Ti2B in R3m by GGA-PBEsol => cell volume per atom 13 Å³ per atom
Bi2Sb4O8S in P-1 by GGA-PBEsol => cell volume per atom 18 Å³ per atom
LaAg2GaS4 in I-4 by r²SCAN => average electron effective mass 0.35 m_e
CaLi2 in Fd-3m, on the lattice of CaAl2 by r2SCAN+SOC => near-Fermi-level density of states (DOS, window half-width ≈ 0.2 eV) 0.739 states/eV per atom
MgZnZr2Rh2 in Imma by HSE => formation enthalpy -0.6 eV atom⁻¹
SiSe2 in P4_12_12 by r²SCAN => cell volume per atom 22 Å³ per atom [experimental value: SiSe2 (Ibam): volume 28.28 Å³/atom (diffraction)]
SiC in P-6m2, -0.5% uniaxial strain along [11-20] by HSE => theoretical smallest direct gap 2.825 eV [experimental value: unstrained SiC (3C, F-43m): smallest direct gap 6.0 eV (298 K)]
Cl in Cmce, at 4 GPa by HSE06+D3 => cell volume per atom 23 Å³ per atom [experimental value: Cl (Cmce) at ambient pressure: volume 29.12 Å³/atom (160 K, diffraction)]